compound & space group & functional & volume at 300 K from a machine-learned potential including vibrational effects [Å3/atom] & experiment \\
\hline
MoNiB & #62 & a learned potential, at 300 K with vibrations, on a structure that the potential relaxed and DFT didn't & 10.27 & - \\
ZrCoC2 & Amm2 & a learned potential, at 300 K with vibrations, on a structure that the potential relaxed and DFT didn't & 10.60 & - \\
ScGa₂ & #74 & a learned potential, at 300 K with vibrations, on a structure that the potential relaxed and DFT didn't & 18.01 & volume 18.06 Å³/atom (diffraction) \\
Cu₂Ge₃As₄ & #119 & a learned potential, at 300 K with vibrations, on a structure that the potential relaxed and DFT didn't & 21.35 & - \\
TaNbSn & Cmcm & a learned potential, at 300 K with vibrations, on a structure that the potential relaxed and DFT didn't & 18.80 & - \\
Zr₅CSb₃ & #193 & a learned potential, at 300 K with vibrations, on a structure that the potential relaxed and DFT didn't & 19.60 & - \\
PrNi₂As₂ & #139 & a learned potential, at 300 K with vibrations, on a structure that the potential relaxed and DFT didn't & 16.56 & - \\
MgPd₆BBi & #216 & a learned potential, at 300 K with vibrations, on a structure that the potential relaxed and DFT didn't & 15.22 & - \\
BaTb₂MgO₅ & #71 & a learned potential, at 300 K with vibrations, on a structure that the potential relaxed and DFT didn't & 14.00 & - \\
Ca3Zn6Ga5 & Immm & a learned potential, at 300 K with vibrations, on a structure that the potential relaxed and DFT didn't & 19.15 & - \\
Li2CoO3 & Fddd & a learned potential, at 300 K with vibrations, on a structure that the potential relaxed and DFT didn't & 8.04 & - \\
GdCo₄B₄ & #137 & a learned potential, at 300 K with vibrations, on a structure that the potential relaxed and DFT didn't & 9.80 & - \\
BaCu₄Sb₁₂ & #204 & a learned potential, at 300 K with vibrations, on a structure that the potential relaxed and DFT didn't & 25.07 & - \\
BaPt₄Sn₁₂ & #204 & a learned potential, at 300 K with vibrations, on a structure that the potential relaxed and DFT didn't & 24.66 & - \\
Cu₂S & #57 & a learned potential, at 300 K with vibrations, on a structure that the potential relaxed and DFT didn't & 15.97 & Cu2S (P43212): volume 15.02 Å³/atom (diffraction) \\
MgCoNi2B2 & P6222 & a learned potential, at 300 K with vibrations, on a structure that the potential relaxed and DFT didn't & 10.00 & - \\